Simulation summary

| Formula | Space group | Case | Theory | Remark | Result | expt. |
|---|---|---|---|---|---|---|
| WTaS₂Se₂ | #6 | two-dimensional (2D) nanosheet, 1-layer | DFT-PBE | doubtful: it includes the strain energy of another functional's geometry | formation energy -0.79 eV per atom | - |
| RhSb2Se8 | P-1 | - | DFT-PBE | - | transverse speed of sound in a polycrystal 1.681 km/s; elastic Debye temperature 190.5 K | - |
| GaP (gallium monophosphide) | - | (110) surface, slab thickness = 9.6 Å | DFT-PBE | - | electron affinity 4.29 eV | electron affinity 3.74 eV ((110) face, photoemission ionisation energy less the band gap) |
| MoN (molybdenum mononitride) | #194 | neutral Bᵢ, 32-atom simulation cell | DFT (r2SCAN) | - | density of states within about 0.4 eV of the Fermi level 0.347 states/eV per atom | - |
| ordered TiNCl₀.₅Br₀.₅ | #160 | - | DFT (LDA) | - | calculated widest gap near the Fermi level 0.592 eV; calculated gap between filled and empty levels 0.592 eV | - |
| MgZn3O4 | Amm2 | - | PBEsol+D3 | - | mean electron effective mass 0.22 electron masses | - |
| D024 Pd₃Hf(0001) | - | slab thickness = 20.9 Å | DFT-PBE | - | surface energy 1.52 J/m² | - |
| ordered Ga₁.₅Al₀.₅NP | #156 | - | PBE+D3(BJ) | - | calculated gap between filled and empty levels 0.000 eV | - |
| Ga2AlAs3 | Imm2 | (100) surface, 6.0 Å film | DFT (LDA) | - | electron affinity 5.08 eV | - |
| Cd2HgZn2S5 | Cm | Cl substituting for S (site 2 of 5), 1 in 15 | PET-OMat-S (machine-learned potential) | - | substitution energy -0.05 eV | - |
| TaTe₄ (tantalum tetratelluride) | #124 | (100) surface, slab thickness = 19.8 Å | DFT (LDA) | - | work function 4.89 eV | - |
| Hf₂NiFeO₆ | #146 | Ga_Hf (site 1 of 2), dopant: Ga, 25% | LDA+U | doubtful: the moment doesn't fit the electron count, so bands are partly filled on this k-mesh | net spin moment of the cell 11.17 μB; largest spin moment on one atom 3.661 μB | - |
| Ga₂CuAgO₄(112̄0) | #187 | slab thickness = 7.5 Å | DFT-PBEsol | - | ionization potential 4.76 eV | - |
| PaBr4 | I41/amd | (101) surface, 5.9 Å film | DFT-PBEsol | - | work function 4.73 eV | - |
| LaTeCl | #129 | - | DFT-PBEsol | - | calculated widest gap near the Fermi level 0.442 eV; calculated gap between filled and empty levels 0.442 eV | - |
| HfSiO₄ (hafnium(IV) silicate) | #65 | P_O (next to 1 Si), dopant: P, 25% | DFT-PBE | - | net spin moment of the cell 0.925 μB; largest spin moment on one atom 0.361 μB | - |
| AuCa₃(100) | #62 | slab thickness = 7.8 Å | DFT-PBEsol | - | surface energy 0.58 J/m² | - |
| FeSb₂ (iron diantimonide) | #58 | (001) surface, slab thickness = 7.8 Å | PW91 | doubtful: it includes the strain energy of another functional's geometry | surface energy 1.10 J/m² | - |
| PtHfSi₂ | #26 | - | DFT-PBE | - | lattice constant a 3.167 Å; lattice constant b 6.837 Å; lattice constant c 6.161 Å; density 10.70 g/cm³; mean distance to the nearest neighbour 2.569 Å; shortest distance between two atoms 2.495 Å | - |
| BiSbS₃ | #11 | - | r²SCAN+D3(BJ)-ATM | - | volume 26.0 Å³ per atom | - |
| Pb₃S₂Se(112̄0) | #164 | slab thickness = 4.2 Å | BLYP | - | ionization potential 4.54 eV | - |
| 4H-BaMnO3 | P63/mmc | - | r²SCANh | not the ground state | net magnetic moment 0.60 μB per atom | - |
| rhombohedral arsenic | - | two-dimensional (2D) nanosheet, 1-layer | PBE+D3(BJ) | - | calculated smallest direct gap 2.049 eV | bulk As (black arsenic, Cmce): band gap 0.3 eV (direct, bulk) |
| 4H-SiC | P63mc | (10-10) surface, 8.0 Å film, hydrogen-capped | DFT (r2SCAN) | - | calculated smallest direct gap 3.153 eV | bulk SiC (3C, F-43m): smallest direct gap 6.0 eV (298 K) |
| CuGaS₂ (copper thiogallate) | #123 | - | DFT (r2SCAN) | - | density of states within about 0.4 eV of the Fermi level 0.357 states/eV per atom | - |
| Bi₂Te₃ (dibismuth tritelluride) | #166 | - | PBE+D3(BJ) | - | volume 33.6 Å³ per atom | volume 33.95 Å³/atom (diffraction) |
| Cu₂GeSe₃ (copper germanium selenide) | #9 | neutral V_Cu (site 1 of 2), supercell size: 36 atoms, reference: pure elements | RPBE | doubtful: it includes the strain energy of another functional's geometry | formation energy -0.40 eV | - |
| nantokite (copper monochloride) | - | - | DFT-PBE | - | lattice constant a 5.421 Å; density 4.127 g/cm³; mean distance to the nearest neighbour 2.348 Å; shortest distance between two atoms 2.348 Å | a = 5.406 Å (γ, cubic, 298 K), density 4.14 g/cm³ (cubic, 298 K) |
| NbS2 | R-3m | - | DFT (LDA) | - | volume 18.5 Å³ per atom | - |
| NaCl-type caesium chloride | - | - | WC | - | calculated band gap 5.12 eV | CsCl (CsCl type, Pm-3m): band gap 8.3 eV (mostly low-temperature values) |
| SnSSe | #11 | two-dimensional (2D) nanosheet, 2 layers thick | PBE+D3(BJ) | - | mean distance to the nearest neighbour 2.627 Å; height between the outermost atoms 9.329 Å; mean spacing of the layers 5.981 Å | - |
| α-cristobalite GeO2 | P41212 | N substituting for O, 1 in 16 | DFT-PBEsol | - | net spin moment of the cell 1 μB; largest spin moment on one atom 0.600 μB | - |